crystal  space group  method  remark  result  experimental value
cubic TiN (100)/tetragonal K₂HgO₂ (001)  -  r2SCAN+rVV10  this method failed a lab check: work of separation  ideal work of separation 0.347 J/m^2  -
orthorhombic Co₂Si (100) on top of chalcopyrite CuAlTe₂ (110)  -  r2SCAN+rVV10 with HSE06 band edges  this method failed a lab check: a barrier's change between two metals on one substrate  Schottky barrier height for electrons 1.63 eV; Schottky barrier height for holes 0.482 eV  -
hexagonal barium titanium oxide Ba₂TiO₄  P6₂22, No. 180  DFT-r2SCAN  -  average volume per atom 19.8 Å³ per atom  Ba2TiO4 (P21/c): volume 17.61 Å³/atom (diffraction)
rock-salt TbAs (100) on top of cubic SrS (100)  -  r2SCAN+rVV10 with HSE06 band edges  this method failed a lab check: a barrier's change between two metals on one substrate; 4f levels left out  Schottky barrier height for electrons 1.01 eV; Schottky barrier height for holes 2.40 eV  -